As measured, CdSiP2 (I-42d) at ambient pressure has a band gap of 2.2 eV. Within mBJ, CdSiP2 chalcopyrite (at 0.5 GPa) is found to have a theoretical band gap of 2.07 eV.
Ni1 P2 V1 [P6_3/mmc, hexagonal] was studied in HISS, where its theoretical band gap equals 0.00 eV.
Within DFT-LDA, Al4 Cu1 Ni2 [I4/mmm, tetragonal] is found to have a theoretical band gap of 0.00 eV.
As4 Ga2 In5 P3 [R3m, rhombohedral] (on the lattice of In5Ga2P3Sb4) was studied in HSE06 hybrid DFT, where its theoretical band gap equals 0.00 eV.
AgCNTe [Pnnm] was studied in r2SCAN meta-GGA, where its theoretical band gap equals 2.00 eV.
Experiment gives Ba (Im-3m) a band gap of 0 eV (a metal, no gap). Ba [Im-3m] was studied in HSE06 hybrid DFT, where its theoretical band gap equals 0.00 eV.
In experiments on unstrained BaO (phase not stated), the band gap is 3.98 eV (2 K, direct, at X). Within B3PW91, B8 BaO (-1% biaxial strain in the (10-10) plane) is found to have a theoretical band gap of 4.18 eV.
orthorhombic LaYO3 [Pnma, orthorhombic] (at 6 GPa) was studied in r2SCAN meta-GGA, where its theoretical band gap equals 5.02 eV.
In the lab, Ge1 La1 Pt1 (I41md) shows a band gap of 0 eV (a metal, no gap). Within DFT (PBEsol), Ge1 La1 Pt1 [P6_3/mmc, hexagonal] is found to have a theoretical band gap of 0.00 eV.
Pb1 Sc1 [Cmcm, orthorhombic] was studied in DFT-LDA, where its theoretical band gap equals 0.00 eV.
As measured, unstrained CrB2 (P6/mmm) has a band gap of 0 eV (a metal, no gap). AlB2-type CrB2 (+2.25% shear strain between [1-100] and [11-20]) was studied in DFT (PBEsol), where its theoretical band gap equals 0.00 eV.
ordered MgS0.5Te0.5 [I-42d, tetragonal] (at 2 GPa) was studied in r²SCAN0, where its theoretical band gap equals 4.48 eV.
Within HSE06 hybrid DFT, W2Nb2Te5Se3 [Pm] is found to have a theoretical band gap of 0.00 eV.
Within DFT (PBEsol), Bi4 O4 Se3 [Amm2, orthorhombic] is found to have a theoretical band gap of 0.53 eV.
Cl2 O1 Se1 [P2_1/m, monoclinic] was studied in vdW-DF3-opt2, where its theoretical band gap equals 2.60 eV.
pyrochlore Ca2Ta2O7 (at 5 GPa) was studied in r²SCANh, where its theoretical band gap equals 3.58 eV.